Simulation summary

Task: estimate the PBE0 result for high-temperature Ru2Ge3.
Answer: E_form -0.52 eV per atom

Q: What does SCAN give for cubic KI [Fm-3m]?
A: The elastic stiffness constant C33 is 32.0 GPa, the elastic stiffness constant C44 is 3.9 GPa and the elastic stiffness constant C66 is 3.9 GPa.
In the lab, KI (Fm-3m) shows a C44 of 3.7 GPa (rocksalt).

Q: What does MS2 give for tetragonal CuAs2O4 [P4_2/mbc]?
A: The total magnetic moment per atom is 0.14 Bohr magnetons per atom.
As measured, CuAs2O4 (P42/mbc) has a saturation moment per atom of 0.15 μB (tetragonal trippkeite (schafarzikite type), 1.85 K, SQUID magnetization).

Task: estimate the AM05 result for MnP-type CrAs.
Answer: G_iso 98.5 GPa, orientation-averaged Young's modulus 233 GPa, orientation-averaged Poisson's ratio 0.184, elastic stiffness constant C11 251 GPa, elastic stiffness constant C12 93.2 GPa and elastic stiffness constant C13 77.0 GPa

Task: estimate the PBE0 result for PbO [P4/nmm].
Answer: mean atomic volume 22.1 Å^3/atom
When PbO (P4/nmm) is measured, the volume is 19.88 Å³/atom (300 K, diffraction).

Q: What does revPBE+D3 give for orthorhombic LaNi12B6 [Cmc2_1]?
A: The cell parameter a is 9.483 angstrom, the b is 7.309 angstrom and the c lattice constant is 10.913 angstrom.
In the lab, it shows a = 9.598, b = 7.414, c = 11.075 Å (diffraction, on the paper's own axes).

Task: estimate the G0W0@r2SCAN result for wurtz-stannite Li2CdGeS4 (at the r²SCAN equilibrium geometry).
Answer: calculated energy band gap 4.13 eV
Experimentally, it has a band gap of 3.05 eV (powder, diffuse reflectance).

Task: estimate the r²SCAN result for Magnéli phase V5O9 [P-1].
Answer: local spin moment on V 1.29 μB

Task: estimate the r²SCAN result for tetragonal Cu2ZnSnSe4 [I-42m].
Answer: c lattice constant 11.411 angstrom
In experiments on Cu2ZnSnSe4 (I-42m), a = 5.681, c = 11.34 Å (stannite, 300 K).

Q: What does r2SCAN+rVV10 give for pyrite-type OsS2?
A: The E_form is -0.53 eV per atom.
Experimentally, it has a formation enthalpy of -34.9 kcal/mol, or -0.504 eV/atom (298 K).

Q: What does AM05 give for orthorhombic Fe3Al2Si4 [Cmcm]?
A: The mean atomic volume is 12.1 Å^3/atom.
As measured, Fe3Al2Si4 (Cmcm) has a volume of 12.81 Å³/atom (293 K, diffraction).

Task: estimate the HSE06 result for spinel NiCr2O4 [Fd-3m].
Answer: cell parameter a 8.312 angstrom
Experiment gives it a = 8.3 Å (spinel).

Q: What does vdW-DF3-opt2 give for MnP-type PtSi?
A: The cell parameter a is 5.648 angstrom, the b is 3.619 angstrom and the c lattice constant is 5.957 angstrom.
In experiments on PtSi (Pnma), a = 5.61, b = 3.6, c = 5.95 Å (powder, X-ray diffraction, on the paper's own axes).

Q: What does HSEsol give for empressite (AgTe)?
A: The calculated energy band gap is 0.77 eV.
In experiments on AgTe (Pnma), the band gap is 0.73 eV (orthorhombic).

Task: estimate the r²SCAN result for monoclinic BaIn2O4 [P2_1/c].
Answer: calculated energy band gap 1.86 eV
When it is measured, the band gap is 2.8 eV (monoclinic, powder, diffuse reflectance).

Q: What does BLYP give for orthorhombic CuSCN [Pbca]?
A: The E_form is 0.13 eV per atom.

Task: estimate the r2SCAN+D3 result for skutterudite CoAs3.
Answer: K0 129 GPa
In experiments on CoAs3 (Im-3), the bulk modulus is 101 GPa (skutterudite).

Task: estimate the B3LYP result for rhombohedral Ba3Cr2O8 [R-3m].
Answer: cell parameter a 5.843 angstrom and c lattice constant 21.498 angstrom
When it is measured, a = 5.73, c = 21.368 Å (hexagonal (rhombohedral) high-temperature phase, 200 K, hexagonal setting, neutron powder diffraction).

Q: What does r²SCAN give for orthorhombic Bi2ZnB2O7 [Pba2]?
A: The mean atomic volume is 12.2 Å^3/atom.
Measurements on it find a volume of 12.13 Å³/atom (293 K, diffraction).

Task: estimate the r²SCAN result for defect chalcopyrite HgGa2S4.
Answer: mean atomic volume 22.9 Å^3/atom
Experimentally, it has a volume of 22.21 Å³/atom (diffraction).

Q: What does r2SCAN+D3 give for beta-NiAl?
A: The E_form is -0.69 eV per atom.
When it is measured, the formation enthalpy is -117.6 kJ/mol (298 K).

Q: What does GGA-PBEsol give for β-LiGaO2 (at the r²SCAN equilibrium geometry) (remark: on the structure from r²SCAN)?
A: The electronic contribution to the dielectric constant is 3.34.
When it is measured, the electronic permittivity is 3.017 (along c, ellipsometry).

Task: estimate the vdW-DF3-opt2 result for SiS2-type BeBr2.
Answer: E_form -1.02 eV per atom
When BeBr2 (Ibam) is measured, the formation enthalpy is -88.4 kcal/mol (298 K).

Q: What does rev-vdW-DF2 give for cubic PrFe4P12 [Im-3]?
A: The mean atomic volume is 14.0 Å^3/atom.
In the lab, it shows a volume of 14.03 Å³/atom (diffraction).